MgPd$_3$Ag$_2$ (P$\bar{3}$m1, #164) was studied in r2SCAN+rVV10, where its enthalpy of formation equals -0.3 eV atom⁻¹. Sn2Sc2S5 (P-3m1) was studied in rVV10, where its G$_{VRH}$ equals 19.41 GPa, its Hill Young's modulus E$_H$ equals 50.70 GPa, its elastic modulus C$_{11}$ equals 90.50 GPa, its elastic modulus C$_{12}$ equals 33.01 GPa and its elastic modulus C$_{13}$ equals 24.08 GPa. Within r2SCAN-L, RbCdAlBr6 (P312) is found to have a mean atomic volume of 34 Å³ per atom. Within HISS, YNi$_2$Ga$_2$C (P4/mmm, #123) is found to have a mean atomic volume of 14 Å³ per atom. sodium metaborate (NaBO$_2$) (I$\bar{4}$2d, #122) was studied in GGA-PBEsol, where its bulk modulus equals 153 GPa. CaPdGa2Sn (Fmm2) was studied in mBEEF, where its calculated E$_{gap}$ equals 0.0 eV. Within HSE, MgCd2S3 (I-4m2) is found to have a calculated smallest direct gap of 2.768 eV. Within HSE, MnAg$_2$ (P4/nmm, #129) (remark: not the ground state) is found to have a total magnetic moment per atom of 1.5 μB per atom. MgYScHfO$_6$ (R3, #146) was studied in GGA-PBEsol (remark: doubtful: two programs disagree under PBEsol), where its hole eff. mass (directional harmonic avg.) equals 2.420 m_e. Within LDA, rock-salt scandium monoselenide (Fm$\bar{3}$m, #225) is found to have a mean atomic volume of 19 Å³ per atom. When it is measured, the volume is 20.09 Å³/atom (diffraction). Within MACE-MPA-0 (machine-learned potential), YNi$_2$SiP (I4mm, #107) (remark: without LO-TO splitting) is found to have a maximum zone-center phonon frequency (no LO-TO splitting) of 372 cm^-1. ordered ZnS$_{0.6}$Te$_{0.4}$ (C2, #5) (-3% uniaxial deformation along [010]) was studied in DSH, where its calculated E$_{gap}$ equals 2.9 eV.